Computed values

At the r2SCAN+D4 level, monoclinic Ga2S3 (-1.2% biaxial strain in the (001) plane) shows a calculated VBM–CBM gap of 2.3 eV. In the lab, unstrained Ga2S3 (monoclinic, Cc) shows a band gap of 3.05 eV (single crystal, 300 K, thermoreflectance).
At the DFT (r2SCAN) level, BeCd3Te4 [No. 121] shows an atomic volume of 32 Å³/atom.
According to hybrid DFT (HSE06), Zn2CdS2Se [No. 36] has a formation energy of -0.9 eV atom⁻¹.
According to EAM (force field), Ta5Fe [No. 123] (+2.4% biaxial strain in the (100) plane) has a lowest ω_opt(Γ) (< 0 if imaginary) of 61.75 cm-1.